First-principles data

Crystal, Space group, measured, Functional, Calculated E_gap [eV]
LaSiPS₂, "Cc, #9", -, HSE06, 2.5
LiLuW2O8, P2/c, -, DD-r2SCANH with spin-orbit coupling, 6.0
Na₂AgTaTe₄, "P4̄2m, #111", -, r2SCAN+rVV10, 1.7
perovskite calcium hafnate, -, -, DD-r2SCANH with spin-orbit coupling, 7.2
IrCd₂, "Cmcm, #63", -, r²SCAN, 0.0
Rb₂LiInF₆, "Fm3̄m, #225", -, HSE06, 7.8
K2BeICl3, P21, -, DD-r2SCANH with spin-orbit coupling, 7.4
GdMg₅Cu₂, "Immm, #71", -, GGA-PBE, 0.0
Na₂PdS₂, "Cmc2₁, #36", -, HSE06, 2.0
As₄TeSeS₃, "P2₁, #4", -, r2SCAN+D4, 1.5
Ba₃MgO₄, "P2₁/m, #11", -, r²SCAN, 3.0
Rb₄BiSbCl₁₂, "R3̄m, #166", -, HSE06, 0.8
K2LiFeCl6, Fm-3m, -, r2SCAN+U, 2.1
Ba2PbTiO5, P4mm, -, r2SCANh, 2.4
NaInBr2, Cmcm, -, HSE06, 1.3
MnFe7C, I-4m2, -, r²SCAN, 0.0
GdHg₂Tl, "Fm3̄m, #225", -, r²SCAN, 0.0
strontium hafnate, "R3̄c, #167", "SrHfO3 (cubic perovskite, Pm-3m): band gap 6.1 eV", PBE0, 6.5
MnFeF₆, "P2/c, #13", -, r2SCAN+U, 1.0
insoluble anhydrite (calcium sulfate), -, -, GW (G0W0 from r2SCAN), 9.7
HfAuIn, F-43m, -, HSE06, 0.6
NaLiTe, "Pnma, #62", -, HSE06, 3.2
silver tantalate, "R3̄c, #167", -, HSE06, 3.4
TlScS₂, "P6₃/mmc, #194", band gap 1.51 eV (optical), HSE06, 1.4
strontium lutetium oxide, "Fd3̄m, #227", -, HSE06, 4.9
CsBa₂InPa₂O₉, "P3m1, #156", -, HSE06, 5.0
NaLi₂Sb, "Fm3̄m, #225", -, HSE06, 1.2
Sr₂CoO₄, "C2/m, #12", -, r2SCAN+U, 1.8
CoPdH2, R-3m, -, r²SCAN, 0.0
LiLaSiS4, I-4, LiLaSiS4 (Ama2): band gap 3.71 eV, HSE06, 2.5
Sc2RhSi2, P4/mbm, -, r²SCAN, 0.0
HfWO₅, "Cmcm, #63", -, GGA-PBE, 3.2